rhombohedral AsIn₅P₄ (#160) by PBE => elastic constant C44 26.24 GPa, Poisson's ratio (Hill average) 0.276, Vickers hardness (empirical estimate) 4.523 GPa, longitudinal speed of sound in a polycrystal 4.515 km/s, transverse speed of sound in a polycrystal 2.513 km/s, elastic Debye temperature 277.5 K
rhombohedral CIn₂S (#160) by PBEsol (remark: doubtful) => elastic constant C44 19.88 GPa, Poisson's ratio (Hill average) 0.323, longitudinal speed of sound in a polycrystal 4.577 km/s, transverse speed of sound in a polycrystal 2.343 km/s, elastic Debye temperature 285.4 K
hexagonal CoCu (#194) by SevenNet-0 (machine-learned potential) => elastic constant C44 39.92 GPa
rhombohedral GeN₈Si₃Zr₂ (#160) by PET-MAD-S 1.6 (machine-learned potential) => elastic constant C44 98.24 GPa, highest zone-centre vibration of the computed cell 935.9 cm⁻¹, Poisson's ratio (Hill average) 0.314, longitudinal speed of sound in a polycrystal 8.196 km/s, transverse speed of sound in a polycrystal 4.272 km/s, elastic Debye temperature 652.0 K
tetragonal MoO₁₂Te₂W (#123) by MACE-MPA-0 (machine-learned potential) => elastic constant C44 66.21 GPa, highest zone-centre vibration of the computed cell 874.3 cm⁻¹, Poisson's ratio (Hill average) 0.236, longitudinal speed of sound in a polycrystal 7.732 km/s, transverse speed of sound in a polycrystal 4.546 km/s, elastic Debye temperature 621.1 K
tetragonal O₄ScTa (#119) by MACE-MPA-0 (machine-learned potential) => elastic constant C44 40.72 GPa, Poisson's ratio (Hill average) 0.349
trigonal Ag₄Co₃Cu₈Ni (#156) by EAM (force field) => elastic constant C44 28.25 GPa, highest zone-centre vibration of the computed cell 259.4 cm⁻¹, energy of mixing from CoAgCu2 and NiAgCu2 in the P3m1 structure 0.153 meV/atom, Poisson's ratio (Hill average) 0.382, longitudinal speed of sound in a polycrystal 4.303 km/s, transverse speed of sound in a polycrystal 1.880 km/s
rhombohedral MgO₃Si (#155) by MACE-MPA-0 (machine-learned potential) => elastic constant C44 117.6 GPa, highest zone-centre vibration of the computed cell 809.8 cm⁻¹, Poisson's ratio (Hill average) 0.260, longitudinal speed of sound in a polycrystal 9.837 km/s, transverse speed of sound in a polycrystal 5.600 km/s, elastic Debye temperature 893.3 K; vs lab value: MgO3Si (Pbca): Poisson's ratio 0.215 (295 K, Voigt-Reuss-Hill average of measured elastic constants); MgO3Si (enstatite, Pbca): Debye temperature 719 K; MgO3Si (perovskite, Pnma): longitudinal speed of sound 11.04 km/s (298 K, Brillouin scattering), transverse speed of sound 6.69 km/s (298 K, isotropic average)
trigonal AlCaCuSb₂ (#156) by MACE-MPA-0 (machine-learned potential) => elastic constant C44 13.03 GPa
rhombohedral B₄MoW (#160) by MACE-MPA-0 (machine-learned potential) => elastic constant C44 183.5 GPa, Poisson's ratio (Hill average) 0.252
trigonal In₆N₅P (#156) by PET-OMat-S (machine-learned potential) => elastic constant C44 37.01 GPa
trigonal In₂STe (#156) by PET-OMat-S+D3(BJ) (machine-learned potential) => elastic constant C44 9.65 GPa